Calculated properties

formula  space group  system  method  remark  result  experiment
orthorhombic ordered Sb<sub>2</sub>Se<sub>1.5</sub>S<sub>1.5</sub>  Pmn2<sub>1</sub>, orthorhombic  free-standing 2D crystal, 1 layer  r2SCAN+D3(BJ)  doubtful  electron affinity 4.27 eV  -
orthorhombic ordered Sc<sub>0.5</sub>Al<sub>0.25</sub>In<sub>0.25</sub>N  Pmm2, orthorhombic  -  PBE  doubtful: it includes the strain energy of another functional's geometry  mixing enthalpy with respect to Pmmn ScInN<sub>2</sub> and Pmmn ScAlN<sub>2</sub> 66.25 meV/atom  -
Ga6P3Sb2As  P1  In substituting for Ga (site 1 of 3), 1 in 18  MACE-MPA-0 (machine-learned potential)  -  substitutional energy 0.43 eV  -
CaMgMoO$_{8}$W  #82  -  PBE  -  electron effective mass m* 1.96 m_0  -
In2PSb  P3m1  (11-20) surface, 6.7 Å film  revPBE+D3(BJ)  -  electron affinity 3.99 eV  -
antimony triselenide (Sb<sub>2</sub>Se<sub>3</sub>)  -  I<sub>Se</sub> (site 1 of 3) in a sheet, 8.33% I  HSE06  doubtful  theoretical largest energy gap near the Fermi level 0.793 eV  -
orthorhombic HfPtSi  Pnma, orthorhombic  neutral V<sub>Pt</sub>, 24-atom cell, from the pure elements  SevenNet-l3i5 (machine-learned potential)  -  E<sub>form</sub> 2.53 eV  -
monoclinic lanthanum tantalate (LaTaO<sub>4</sub>)  C2/c, monoclinic  (010) facet, 17.1 Å film  LDA  -  electron affinity 3.51 eV  -
hexagonal ZrMoN<sub>2</sub>  P-6m2, hexagonal  -  PBE  -  electronic density of states near the Fermi level (within about 0.2 eV) 0.430 states/eV per atom; mean magnitude of the group velocity on the Fermi surface 4.472 10⁵ m/s; polycrystalline shear modulus in the Voigt-Reuss-Hill approximation 69.08 GPa; Young's modulus (Voigt–Reuss–Hill average) 189.1 GPa; single-crystal elastic constant C11 325.7 GPa; single-crystal elastic constant C12 253.5 GPa  -
cubic perovskite potassium manganese trifluoride  Pm-3m, cubic  Cu<sub>Mn</sub>, 14.3% Cu  PBE  not the ground state  unit-cell parameter a 4.233 Å; mean dopant–neighbour distance over the 6 closest atoms 2.169 Å; volume change per atom -2.183 %  -
rhombohedral TiHfCN  R3m, rhombohedral  (11-20) facet, 9.5 Å film  PBE  -  average nearest-neighbour interatomic distance 2.099 Å; height difference between the highest and lowest nuclei in the film 7.893 Å; minimum interatomic distance 2.003 Å  -
monoclinic ordered Sb<sub>2</sub>Se<sub>1.5</sub>Te<sub>1.5</sub>  C2/m, monoclinic  -  PBE  -  bulk modulus 16 GPa  -
trigonal niobium subcarbide (Nb<sub>2</sub>C)  P-3m1, trigonal  (11-20) facet, 7.8 Å film  PBE  -  average nearest-neighbour interatomic distance 2.119 Å; height difference between the highest and lowest nuclei in the film 6.098 Å; minimum interatomic distance 2.083 Å  -
indium(III) antimonide (InSb)  -  film, in (110) orientation,, about 12 Å thick  PBEsol  -  ionization potential (IP) 4.54 eV  -
Fe4SiGeO8  F-43m  -  LDA  -  electronic density of states near the Fermi level (within about 0.4 eV) 0.444 states/eV per atom; spin polarisation near the Fermi level -82.85 %; largest on-site spin moment 3.512 μB; mixing enthalpy with respect to Fd-3m Fe<sub>2</sub>SiO<sub>4</sub> and Fd-3m Fe<sub>2</sub>GeO<sub>4</sub> -2.825 meV/atom  -
dhcp potassium metal  P6<sub>3</sub>/mmc, hexagonal  -  PBE  -  theoretical VBM–CBM gap 0.00 eV  K (bcc, Im-3m): band gap = 0 eV (a metal, no gap)
tetragonal Ni<sub>6</sub>TlAlN<sub>2</sub>  P4/mmm, tetragonal  neutral V<sub>Ni</sub> (14-fold site), 40-atom cell  PBEsol  -  average outward movement of the atoms coordinating the defect site -0.024 Å; largest displacement magnitude among host-lattice atoms 0.049 Å  -
monoclinic FeTi<sub>2</sub>S<sub>2</sub>Se<sub>2</sub>  C2/m, monoclinic  (001) facet, 15.7 Å film  PBE  doubtful  E<sub>vac</sub> − E<sub>F</sub> 4.82 eV  -
trigonal cesium antimony bromide  P-3m1, trigonal  -  PBE  -  atomic volume 40.8 Å³ per atom  volume = 37.80 Å³/atom (diffraction)
LaY3Se4  Pm-3m  -  PBE  -  Poisson's ratio (Hill) 0.338  -
monoclinic MoSeTe  Cm, monoclinic  -  PBE+D3(BJ)  -  hole eff. mass (directional harmonic avg.) 1.456 m_0  -
GaAlInN3  P3m1  neutral N interstitial, 24-atom cell, from the pure elements  optB88-vdW  doubtful: it includes the strain energy of another functional's geometry  E<sub>form</sub> 3.21 eV  -
orthorhombic GaAlNP  Pmm2, orthorhombic  Sn<sub>Ga</sub>, 1 in 8  PBE  -  electronic density of states near the Fermi level (within about 0.4 eV) 0.071 states/eV per atom  -
fluorite-type Al<sub>2</sub>Cu  -  (110) facet, 6.1 Å film  PBEsol+D3(BJ)  doubtful: it includes the strain energy of another functional's geometry  surface energy per unit area 1.89 J/m^2  -